{"formula": "Gd3RuO7", "sg": "Cmc2_1", "xc": "DFT-r2SCAN", "cell volume per atom [Å³ per atom]": 13.2, "lab value": "Gd3RuO7 (Cmcm): volume 13.11 Å³/atom (diffraction)"}
{"formula": "CrFe2Rh", "sg": "I4/mmm", "xc": "DFT-r2SCAN", "cell volume per atom [Å³ per atom]": 13.0}
{"formula": "alpha-Sr2GeN2", "xc": "DFT-r2SCAN", "cell volume per atom [Å³ per atom]": 18.6, "lab value": "volume 18.74 Å³/atom (diffraction)"}
{"formula": "EuRh2As2", "sg": "I4/mmm", "xc": "DFT-r2SCAN", "cell volume per atom [Å³ per atom]": 19.1}
{"formula": "AgGa0.9Al0.1O2", "sg": "R-3m", "case": "disordered solid solution", "xc": "DFT-r2SCAN", "cell volume per atom [Å³ per atom]": 11.9}
{"formula": "Cd0.375Zn0.625GeP2", "sg": "I-42d", "case": "disordered solid solution", "xc": "DFT-r2SCAN", "cell volume per atom [Å³ per atom]": 20.9}
{"formula": "MgW0.9Mo0.1O4", "sg": "P2/c", "case": "disordered solid solution", "xc": "DFT-r2SCAN", "cell volume per atom [Å³ per atom]": 10.9}
{"formula": "Hf0.233Zn0.767Rh", "sg": "Pm-3m", "case": "disordered solid solution", "xc": "DFT-r2SCAN", "cell volume per atom [Å³ per atom]": 14.1}
{"formula": "Rh3Te2", "sg": "Cmcm", "xc": "DFT-r2SCAN", "cell volume per atom [Å³ per atom]": 18.0, "lab value": "volume 17.70 Å³/atom (diffraction)"}
{"formula": "Ba0.486Ca0.514F2", "sg": "Fm-3m", "case": "disordered solid solution", "xc": "DFT-r2SCAN", "cell volume per atom [Å³ per atom]": 16.4}
{"formula": "Zr3Ge0.75As0.25", "sg": "P4_2/n", "case": "disordered solid solution", "xc": "DFT-r2SCAN", "cell volume per atom [Å³ per atom]": 21.0}
{"formula": "MgZnO (93.8% Mg)", "sg": "Fm-3m", "case": "disordered solid solution", "xc": "DFT-r2SCAN", "cell volume per atom [Å³ per atom]": 9.3}
{"formula": "SnSeS", "sg": "P63mc", "xc": "r2SCAN+rVV10", "cell volume per atom [Å³ per atom]": 24.8}
{"formula": "Ba7Ir6O19", "sg": "C2/m", "xc": "DFT-r2SCAN", "cell volume per atom [Å³ per atom]": 14.5, "lab value": "volume 14.58 Å³/atom (diffraction)"}
{"formula": "Al3.778B0.222C3", "sg": "R-3m", "case": "disordered solid solution", "xc": "DFT-r2SCAN", "cell volume per atom [Å³ per atom]": 11.3}
{"formula": "Heusler Co2MnSi", "sg": "Fm-3m", "xc": "DFT-r2SCAN", "cell volume per atom [Å³ per atom]": 10.9, "lab value": "volume 11.09 Å³/atom (diffraction)"}
{"formula": "ZnSn0.125Ge0.875As2", "sg": "I-42d", "case": "disordered solid solution", "xc": "r2SCAN+rVV10", "cell volume per atom [Å³ per atom]": 22.6}
{"formula": "Pd0.25Rh0.75Te", "sg": "P63/mmc", "case": "random alloy", "xc": "DFT-r2SCAN", "cell volume per atom [Å³ per atom]": 20.4}
{"formula": "Fe0.25Mn0.75Pt", "sg": "P4/mmm", "case": "disordered solid solution", "xc": "DFT-r2SCAN", "remark": "One of its two starts of the spins gave no result, and may have been far lower, so its energies are only upper limits", "cell volume per atom [Å³ per atom]": 14.8}
{"formula": "CuIn0.375Ga0.625Se2", "sg": "I-42d", "case": "disordered solid solution", "xc": "DFT-r2SCAN", "cell volume per atom [Å³ per atom]": 22.8}
{"formula": "V0.75Mo0.25", "sg": "Im-3m", "case": "disordered solid solution", "xc": "DFT-r2SCAN", "cell volume per atom [Å³ per atom]": 13.8}
{"formula": "Ti5Al2C3 MAX phase", "xc": "DFT-r2SCAN", "cell volume per atom [Å³ per atom]": 13.2}
{"formula": "Ba5V5O14", "sg": "C2/m", "xc": "r2SCAN+U", "cell volume per atom [Å³ per atom]": 14.6}
{"formula": "brannerite-type zinc metavanadate", "xc": "DFT-r2SCAN", "cell volume per atom [Å³ per atom]": 11.1, "lab value": "ZnV2O6 (C2): volume 11.07 Å³/atom (diffraction)"}